NiWO₄ (nickel tungstate) (space group No. 13), Ni-site Pt, 1 in 4
functional: vdW-DF
remark: doubtful: the moment doesn't fit the electron count, so bands are partly filled on this k-mesh
net spin magnetization integrated over the cell: 4.425 Bohr magnetons
largest atomic spin magnetic moment: 1.427 Bohr magnetons

vanadium antimonide V₅Sb₄ (space group No. 87), (110)-oriented surface, 6.9 Å film
functional: DFT-r2SCAN
average nearest-neighbor distance ⟨d_NN⟩: 2.599 angstrom
slab thickness between the outermost nuclei: 4.848 angstrom
shortest interatomic distance d_min: 2.426 angstrom

CaBiO₂I (space group No. 107), (100)-oriented surface, 9.9 Å film
functional: optB86b-vdW
electron affinity (EA): 3.74 eV

lanthanum manganese aluminum carbide LaMn₂Al₂C (space group No. 123), neutral C-on-Al antisite defect, 24-atom cell, from the pure elements
functional: mBEEF
remark: doubtful: it includes the strain energy of another functional's geometry
defect formation energy: 1.28 eV

ScCuSSe (space group No. 12), (100)-oriented surface, 12.4 Å film
functional: vdW-DF3-opt1
calculated lowest direct band-gap energy E_dir: 0.779 eV

intermetallic WRh₂Cu (space group No. 139), (100)-oriented surface, 9.6 Å film
functional: DFT-r2SCAN
density of states within about 0.2 eV of the Fermi energy: 0.825 states/eV per atom

intermetallic La₂Zn₇Ag (space group No. 38)
functional: DFT-r2SCAN
remark: doubtful: the cell and its end members may not have kept one structure
enthalpy of mixing ΔH_mix from the Cmcm end members LaZn₄ and LaAg₄: 14.18 meV/atom

β-Nb2C (space group P-31m), Cr substituting for Nb, 1 in 18
functional: PET-OMat-S (machine-learned potential)
substitution energy E_sub: 1.13 eV

Te4O9 (space group R-3), Mg substituting for Te (6-fold site), 1 in 8
functional: rev-vdW-DF2
remark: doubtful
substitution energy E_sub: 2.08 eV

TiTaWAl (space group F-43m), (110) surface, 6.7 Å film
functional: DFT-PBEsol
density of states within about 0.2 eV of the Fermi energy: 0.705 states/eV per atom

CrZrCN (space group No. 160), neutral missing N atom, 28-atom cell
functional: DFT-HSE06
remark: not the ground state
density of states within about 0.4 eV of the Fermi energy: 0.074 states/eV per atom
spin polarization P close to the Fermi level: -74.24 %
net spin magnetization integrated over the cell: 20 Bohr magnetons
largest atomic spin magnetic moment: 2.664 Bohr magnetons

strontium lead selenide Sr₄PbSe₅ (space group No. 87), (100)-oriented surface, 4.9 Å film
functional: DFT-HSE06
E_vac − E_VBM: 4.49 eV

chalcopyrite magnesium silicon arsenide (space group No. 122)
functional: HSEsol
calculated maximum bandgap in the neighbourhood of the Fermi energy: 1.769 eV
calculated gap between the highest occupied and lowest unoccupied levels: 1.769 eV
experiment: band gap 1.83 eV

Y₆SbTe₃S₂ (space group No. 12), neutral interstitial Y, 36-atom cell
functional: HSEsol
density of states within about 0.4 eV of the Fermi energy: 0.373 states/eV per atom

yttrium palladium antimonide YPd₄Sb₂ (space group No. 136)
functional: DFT-PBEsol
density of states within about 0.4 eV of the Fermi energy: 0.475 states/eV per atom
shear modulus (VRH average): 38.13 GPa
Young's modulus (Voigt–Reuss–Hill average): 104.7 GPa
elastic stiffness coefficient c11: 159.4 GPa
elastic stiffness coefficient c12: 126.7 GPa
elastic stiffness coefficient c13: 113.5 GPa

In₆PSb₅ (space group No. 12)
functional: DFT-r2SCAN
shortest interatomic distance d_min: 2.796 angstrom